crystal, space group, system, theory, remark, top zone-centre optical mode [cm-1], expt.
B2 YZn, Pm-3m, at p = 0.5 GPa, DFT (PBEsol), without LO-TO splitting, 147, -
rhombohedral In1 Sb2 Sn1, R-3m, -, DFT (r2SCAN), without LO-TO splitting, 124, -
tetragonal Cr1 Ir1 Ta2, P4/mmm, at p = 16 GPa, DFT (PBEsol), without LO-TO splitting, 295, -
Mg3BN3, P63/mmc, -, PET-MAD-S 1.6 (machine-learned potential), without LO-TO splitting, 1791, -
hexagonal Nb1 Ru1 Si1, P-6m2, +1% (10-10) biaxial strain, DFT (PBEsol), without LO-TO splitting, 374, -
monoclinic Ba1 S3 Sn2, C2/c, -, DFT (r2SCAN), without LO-TO splitting, 309, -
hexagonal Lu1 O3 Sc1, P-6m2, -, r2SCAN+D3(BJ), without LO-TO splitting, 714, -
tetragonal Al2 As1 Sb1, P-4m2, +1.2% (001) biaxial strain, PET-OMAD-S (machine-learned potential), without LO-TO splitting, 342, -
monoclinic In4 Pd3 Pt1, Pm, -, PET-MAD-S 1.6 (machine-learned potential), without LO-TO splitting, 185, -
rhombohedral Cr1 F6 Zn1, R-3, -, HISS, without LO-TO splitting, 695, -
rhombohedral Mg2 Se1 Te1, R-3m, -, DFT (PBEsol), without LO-TO splitting, 303, -
tetragonal C2 Cr1 Mo1 Ta1 V1, P4mm, -, hybrid DFT (HSE06), without LO-TO splitting, 727, -
rhombohedral Al1 Mo3 Nb3 Ta1, R3, -, DFT (PBEsol), without LO-TO splitting, 314, -
orthorhombic In5 P4 Sb1, Imm2, -, DFT (PBEsol), without LO-TO splitting, 327, -
tetragonal Cu1 Ge1 Zr2, P4/mmm, fixed Ti2CuGe cell, DFT (r2SCAN), without LO-TO splitting, 322, -
trigonal F6 In2 Zr1, P-3m1, -, DFT (LDA), without LO-TO splitting, 574, -
rhombohedral Co1 Ni1 O2, R-3m, -, DFT (r2SCAN), without LO-TO splitting, 754, -
tetragonal As1 B4 Sb3, I-42m, -, DFT (PBEsol), without LO-TO splitting, 652, -
trigonal C1 Si5, P3m1, -, GFN1-xTB (tight binding), without LO-TO splitting, 635, -
RhInBr6, C2, -, PET-OMat-S+D3(BJ) (machine-learned potential), without LO-TO splitting, 252, -
tetragonal Ga2 S2 Te1, I41md, +0.75% (110) biaxial strain, DFT (r2SCAN), without LO-TO splitting, 381, -
tetragonal Ba1 Hg3 La2, P4/mmm, -, DFT (r2SCAN), without LO-TO splitting, 89, -
NiAs-type SnCu, -, -1% (0001) biaxial strain, hybrid DFT (HSE06), without LO-TO splitting, 223, -
NaRbK2OI2, I4mm, -, DFT (PBEsol), without LO-TO splitting, 340, -
Nb4W3Mo2, P-3m1, -, hybrid DFT (HSE06), without LO-TO splitting, 253, -
spinel Mg2GeO4, -, -, DFT (PBEsol), without LO-TO splitting, 744, "highest zone-centre phonon = 777 cm⁻¹ (powder, Raman)"
tetragonal Nb1 Pt3, I4/mmm, -, PET-OMat-S (machine-learned potential), without LO-TO splitting, 160, -
triclinic Ag1 Ga1 Ge1 S3 Se1, P1, fixed NaGaGeSeS3 cell, DFT (r2SCAN), without LO-TO splitting, 388, -
Bi2S2Se, R-3m, -, rev-vdW-DF2, without LO-TO splitting, 247, -
RuPdNi2Ge2, P4mm, -, DFT (PBEsol), without LO-TO splitting, 300, -
tetragonal Co3 Ga4 Ti1, P4/mmm, fixed MnCo3Ga4 cell, DFT (r2SCAN), "doubtful: a control may not isolate what it is meant to, or may not be quite as described; without LO-TO splitting", 298, -
Ca6ZrSe8, Fm-3m, -2.25% biaxial strain in the (001) plane, DFT (r2SCAN), without LO-TO splitting, 276, -